Computed values

Calculations on Sb incorporated on the Si sublattice (Sb(Si)) (site 2 of 3) in a sheet of HSi3 (sublattice concentration 1/24) with DFT (PBE) (remark: doubtful: it includes the strain energy of another functional's geometry) yield a substitution energy of 1.2 eV.
With PET-OMAD-S (machine-learned potential), we obtain for orthorhombic In5N2P3 (Imm2) a bulk modulus of 81 GPa.
Calculations on orthorhombic Br2Cl3CsIPb2Rb (Pmm2) with DFT (PBE) yield a mean electron mass of 0.24 electron masses.
Calculations on a neutral Zr vacancy defect (Vac(Zr)) in hexagonal ZrN (zirconium nitride) (P63/mmc) (supercell size: 36 atoms) with DFT (PBEsol) yield a mean outward shift of the defect site's first shell of neighbours of 0.104 Å and a largest shift of a host atom of 0.106 Å.
With rigid-ion Morse (force field), we obtain for the (11-20) surface of trigonal ordered Mg0.5Zn0.5O (P3m1) (thickness t = 6.6 Å) a surface energy of 1.3 J/m².
Calculations on the (100) surface of Cd2SeS (Pmn21) (4.3 Å film) with DFT (r2SCAN) yield a calculated smallest direct gap of 2.394 eV.
With DFT (PBE), we obtain for Ge incorporated on the Sb sublattice (Ge(Sb)) in pyrite-type PdSb2 (dopant: Ge, 6.25%) a density of states within about 0.4 eV of the Fermi level of 0.361 states/eV per atom.
With DFT (PBEsol), we obtain for a neutral In-on-P antisite (In(P)) in tetragonal ordered In0.5Al0.5P (P-4m2) (supercell size: 32 atoms) a mean outward shift of the defect site's first shell of neighbours of 0.163 Å and a largest shift of a host atom of 0.314 Å.
With DFT (PBEsol), we obtain for the (100) surface of rutile-type O2Ru (thickness t = 11.2 Å) a mean distance to the nearest neighbour of 1.918 Å, a distance between the film's outermost nuclei of 10.89 Å and a shortest distance between two atoms of 1.888 Å.
With DFT (PBE), we obtain for the (110) surface of orthorhombic TiSnS4 (titanium tin sulfide) (Imma) (thickness t = 7.6 Å) an ionization potential of 6.2 eV.
With PET-OMat-S (machine-learned potential), we obtain for Ga incorporated on the Si sublattice (Ga(Si)) (site 5 of 5) in tetragonal GePbSi14 (P-42m) (sublattice concentration 1/28) a substitution energy of 0.2 eV.
With DFT (PBE), we obtain for Y incorporated on the La sublattice (Y(La)) in L12 LaSn3 (sublattice concentration 1/8) a density of states within about 0.4 eV of the Fermi level of 0.554 states/eV per atom.
Calculations on Al incorporated on the Zn sublattice (Al(Zn)) (site 2 of 3) in trigonal MgCd2Zn3O6 (magnesium cadmium zinc oxide) (P3m1) (sublattice concentration 1/9) with DFT (LDA) (remark: doubtful: it includes the strain energy of another functional's geometry) yield a substitution energy of -3.8 eV.
With DFT (LDA), we obtain for the (001) surface of B11 CuTi (thickness t = 17.8 Å) (remark: doubtful: it includes the strain energy of another functional's geometry) a surface energy of 2.8 J/m².
With hybrid DFT (HSE06), we obtain for Ba2MnCoO6 (P-3m1) (remark: doubtful: the run may have ended in a false, metastable or unconverged electronic or spin state) a net moment of 0.2 μB per atom.
Calculations on the (11-20) surface of hexagonal HfTaN2 (hafnium tantalum nitride) (P-6m2) (thickness t = 7.6 Å) with vdW-DF2 yield a calculated band gap of 0.0 eV.
With DFT (PBEsol), we obtain for N incorporated on the O sublattice (N(O)) in rutile GeO2 (sublattice concentration 1/16) a calculated widest gap near the Fermi level of 0.704 eV and a calculated gap between filled and empty levels of 0.571 eV. Experiment gives undoped GeO2 (rutile, P42/mnm) a band gap of 4.68 eV.
With DFT (LDA), we obtain for the (001) surface of monoclinic O2Zr (thickness t = 8.0 Å) an electron affinity of 3.7 eV. When O2Zr (phase not stated) is measured, the electron affinity is 2.5 eV.
Calculations on a 2D sheet of trigonal MoSSe (P-3m1) (2-layer stack) with hybrid DFT (HSE06) yield an electron affinity of 4.4 eV.
With DFT (LDA), we obtain for orthorhombic BaCl2 (barium chloride) (Pnma) a volume of 27 Å³ per atom. When it is measured, the volume is 29.24 Å³/atom (diffraction).
With DFT (PBEsol), we obtain for a thin (001)-oriented layer of CoPtNi intermetallic (approximately 13 Å in thickness, {0001}-oriented in the parent hexagonal frame, gold in place of the outermost platinum) a calculated band gap of 0.0 eV.
Calculations on a neutral Ti vacancy defect (Vac(Ti)) (site 2 of 2) in tetragonal HfZrTi2N4 (hafnium zirconium titanium nitride) (I-4m2) (supercell size: 32 atoms) with DFT (PBEsol) yield a density of states within about 0.4 eV of the Fermi level of 0.357 states/eV per atom.
Calculations on the (001) surface of rutile O2V (P42/mnm) (thickness t = 7.0 Å) with DFT (PBEsol) yield a surface energy of 1.4 J/m².
With PET-OMAD-S+D3(BJ) (machine-learned potential), we obtain for Cs2Pb2BrCl5 (I4/mmm) a volume of 35 Å³ per atom.
With MACE-MPA-0 (machine-learned potential), we obtain for Sn substituting for Al in AgAlO2 (P63/mmc) (1 in 8) a substitution energy of 4.3 eV.
Calculations on a neutral Se-on-S antisite (Se(S)) (site 2 of 2) in monoclinic MoS2Se6W3 (Cm) (24-atom cell, μi = μi(pure element)) with DFT (r2SCAN) (remark: doubtful: it includes the strain energy of another functional's geometry) yield a defect formation energy of 0.4 eV.
Calculations on the (100) surface of tetragonal Li3PS4 (I-42m) (thickness t = 13.9 Å) with r2SCAN+rVV10 yield an electron affinity of 3.5 eV.
With rev-vdW-DF2, we obtain for SnSb2S2Te2 (R3m) a volume of 28 Å³ per atom.
Calculations on a neutral Cd vacancy in CdMgS2 (P3m1) (36-atom cell, from the pure elements) with SevenNet-l3i5 (machine-learned potential) yield a defect formation energy of 3.2 eV.
Calculations on Cr incorporated on the Mn sublattice (Cr(Mn)) in tetragonal Sc2MnSe4 (scandium manganese selenide) (I41/amd) (sublattice concentration 1/4) with DFT (LDA) yield a net spin moment of the cell of 19 μB and a largest spin moment on one atom of 4.303 μB.
Calculations on a 2D sheet of rhombohedral CdPSe3 (R-3) (2-layer stack) with PBE0@PBE yield a calculated smallest direct gap of 3.027 eV.
With DFT (r2SCAN), we obtain for La3YAl4O12 (Im-3m) a mean electron mass of 0.54 electron masses.